Simulation summary

At the DFT (r2SCAN) level, TaNbGe₃As [Cm] (remark: without LO-TO splitting) shows a top optical phonon of 264 cm-1. At the DFT-PBEsol level, CdHgSTe [R3m] ((101̄0) in-plane biaxial strain of -3.6%, no out-of-plane cell relaxation) (remark: without LO-TO splitting) shows a top optical phonon of 303 cm-1. According to DFT (r2SCAN), PbZn₃SSe₃ [Pmm2] (remark: without LO-TO splitting) has a top optical phonon of 283 cm-1. According to PET-OMAD-S (machine-learned potential), PtSe [R3m] (+1% equibiaxial strain in (0001)) (remark: without LO-TO splitting) has a top optical phonon of 221 cm-1. According to DFT (r2SCAN), W₄Si₃Ge₅ [Imm2] (remark: without LO-TO splitting) has a top optical phonon of 368 cm-1. According to SG4, TiIrCoGe [I4̄m2] (ε_[001] = +2%, uniaxial) (remark: without LO-TO splitting) has a top optical phonon of 301 cm-1. At the PET-OMAD-S (machine-learned potential) level, Cd6ZnS2Se5 [R3m] (remark: without LO-TO splitting) shows a top optical phonon of 282 cm-1. At the DFT-PBEsol level, SnSi₃ [P6̄m2] (remark: without LO-TO splitting) shows a top optical phonon of 461 cm-1. According to DFT (r2SCAN), 2H delafossite AgAlO₂ (ε_[0001] = +1%, uniaxial) (remark: without LO-TO splitting) has a top optical phonon of 799 cm-1. Experimentally, unstrained AgAlO2 (3-layer polytype, R-3m) has a highest zone-centre phonon of 711 cm⁻¹ (powder, Raman). At the DFT (r2SCAN) level, La₃ScO [Pm3̄m] (remark: without LO-TO splitting) shows a top optical phonon of 293 cm-1. At the HSE06+D3 level, ZrW₂O₈ [P3̄m1] (remark: without LO-TO splitting) shows a top optical phonon of 1072 cm-1. Measurements on ZrW2O8 (P213) find a highest zone-centre phonon of 1030 cm⁻¹ (powder, 298 K, Raman). At the DFT (r2SCAN) level, InGaAl₂N₄ [R3̄m] (remark: without LO-TO splitting) shows a top optical phonon of 749 cm-1. According to hybrid DFT (HSE06), La₂InGe [P4/mmm] (remark: without LO-TO splitting) has a top optical phonon of 151 cm-1. According to DFT-PBEsol, Mg₄Si₃GeN₈ [P1] (ε_[010] = +1.2%, uniaxial) (remark: without LO-TO splitting) has a top optical phonon of 915 cm-1. At the DFT (r2SCAN) level, TiNbCoSi₂ [I4̄m2] (remark: without LO-TO splitting) shows a top optical phonon of 547 cm-1. At the SevenNet-l3i5 (machine-learned potential) level, Tl3SO4F [P-43m] (remark: without LO-TO splitting) shows a top optical phonon of 946 cm-1. According to DFT-PBEsol, ZnSnP₂ [P4̄m2] (-0.8% equibiaxial strain in (001)) (remark: without LO-TO splitting) has a top optical phonon of 334 cm-1. At the PET-OMat-S (machine-learned potential) level, Ge₂BiAsSe₅ [Cm] (remark: without LO-TO splitting) shows a top optical phonon of 214 cm-1. At the DFT (r2SCAN) level, SrMgOTe [P63mc] (remark: without LO-TO splitting) shows a top optical phonon of 650 cm-1. According to HSE03, RbCsO6 [Cmmm] (remark: without LO-TO splitting) has a top optical phonon of 1409 cm-1. According to DFT (r2SCAN), B1 VC (remark: without LO-TO splitting) has a top optical phonon of 534 cm-1. According to SevenNet-0 (machine-learned potential), Pb₃Sn₃Se₂Te₄ [C2/m] (-1.5% equibiaxial strain in (010)) (remark: without LO-TO splitting) has a top optical phonon of 124 cm-1. At the DFT (r2SCAN) level, CaGaAlSe2S2 [P21] (-0.8% biaxial strain in the (010) plane) (remark: without LO-TO splitting) shows a top optical phonon of 449 cm-1. According to HISS, MnCuAl2 [P4/mmm] (remark: without LO-TO splitting) has a top optical phonon of 345 cm-1. According to SevenNet-l3i5 (machine-learned potential), AlGa₂PAs₂ [I4̄m2] (remark: without LO-TO splitting) has a top optical phonon of 358 cm-1. According to DFT (r2SCAN), OsPd₅ [Cmmm] (remark: without LO-TO splitting) has a top optical phonon of 224 cm-1. At the DFT-PBEsol level, Hg₃HfTi₂N₆ [C2/m] (remark: without LO-TO splitting) shows a top optical phonon of 738 cm-1. According to DFT-PBEsol, K₂Sb₂STe₂Se [P1] (remark: without LO-TO splitting) has a top optical phonon of 316 cm-1. According to MACE-MPA-0 (machine-learned potential), TiZn₂Si [P4/mmm] (-2% equibiaxial strain in (001)) (remark: without LO-TO splitting) has a top optical phonon of 339 cm-1. According to r2SCAN+rVV10, Sn₂Ge₃SeTe₄ [R3m] (remark: without LO-TO splitting) has a top optical phonon of 176 cm-1. According to hybrid DFT (HSE06), In₂S₃ [R3̄c] (+4.5% shear deformation between [0001] and [11̄00]) (remark: without LO-TO splitting) has a top optical phonon of 355 cm-1. Measurements on unstrained In2S3 (tetragonal defect spinel, I41/amd) find a highest zone-centre phonon of 367 cm⁻¹ (Raman scattering). At the DFT-PBEsol level, Ti₂CuPd₅ [I4/mmm] ((001) in-plane biaxial strain of -3.6%, no out-of-plane cell relaxation) (remark: without LO-TO splitting) shows a top optical phonon of 294 cm-1.